DFT results

gamma-Ge₃N₄ (Fd3̄m, no. 227)
functional: HSE06@PBE
calculated band gap: 3.09 eV

(112̄0)-oriented CGeSi₂ surface (P3m1, no. 156), 3.5 Å film
functional: PBE
calculated band gap: 0.61 eV

Al7InN8 (P3m1)
functional: r2SCAN+D3(BJ)
calculated band gap: 3.76 eV

Cd₃HgSeTe₃ (R3m, no. 160)
functional: PBEsol
calculated band gap: 0.00 eV

(0 1 0)-oriented HfS₄Ti surface (Pc, no. 7), 12.4 Å film
functional: r²SCAN
calculated band gap: 1.20 eV

(1 1 0)-oriented cubic CdS surface (F4̄3m, no. 216), 8.3 Å film
functional: HSEsol
calculated band gap: 2.56 eV
expt.: bulk CdS (cubic, F-43m): band gap = 2.5 eV (298 K)

Al₂Ni₃Ti (P3̄m1, no. 164)
functional: PBE
calculated band gap: 0.00 eV

rutile O₂Ru
functional: rev-vdW-DF2
calculated band gap: 0.00 eV
expt.: band gap = 0 eV (a metal, no gap)

GaAl2As2P (P3m1), (11-20) surface, 4.0 Å film
functional: HSE06@PBE
calculated band gap: 2.69 eV

O₄SiSn (P2₁, no. 4)
functional: HSE06@PBE
calculated band gap: 4.25 eV

MgSnSi2O6 (C2/c)
functional: HSE06@PBE
calculated band gap: 4.32 eV

(1 0 0)-oriented Cd₂S₂SeZn surface (I4̄m2, no. 119), 8.1 Å film
functional: HSE06@PBE
calculated band gap: 2.39 eV

BSb, (110)-cut slab, about 8 Å thick
functional: LDA
calculated band gap: 0.33 eV

AlGaSb₂ (Cm, no. 8)
functional: PW91
calculated band gap: 0.00 eV

(1 1 0)-oriented B3 AlAs surface, 6.0 Å film
functional: PBE+D3(BJ)
calculated band gap: 0.36 eV
expt.: bulk AlAs (F-43m): band gap = 2.16 eV (approximate)

MgO₂Zn, (112̄0)-cut slab, about 8 Å thick ({110} on the underlying cubic axes), with Sn for the outermost Mg
functional: PBEsol
calculated band gap: 1.84 eV

(0 0 1)-oriented MoSi₆W₂ surface (C222, no. 21), 6.6 Å film
functional: HSEsol
calculated band gap: 0.00 eV

GeInScSe₄ (I4̄m2, no. 119)
functional: PBEsol
calculated band gap: 0.00 eV

lonsdaleite (C) (P63/mmc)
functional: non-SCC DFTB+LJ (tight binding)
calculated band gap: 7.38 eV
expt.: C (diamond, Fd-3m): band gap = 5.4 eV (0 K)

Bi2Te2Se (R-3m), sheet, 1 layer
functional: HSE06@PBE
calculated band gap: 1.39 eV
expt.: bulk Bi2Te2Se (R-3m): band gap = 0.3 eV

(0 1 0)-oriented CGe₃Si₃Sn surface (Cm, no. 8), 11.4 Å film
functional: r²SCAN
calculated band gap: 0.00 eV

M'-O₄TaY
functional: HSE06@PBE
calculated band gap: 5.94 eV
expt.: optical gap = 5.1 eV (at an unstated temperature, from absorption and luminescence, on a powder)

Ti2SnGeO8 (Immm)
functional: HSE06
calculated band gap: 3.21 eV

NiPd (P6̄m2, no. 187)
functional: RPBE
calculated band gap: 0.00 eV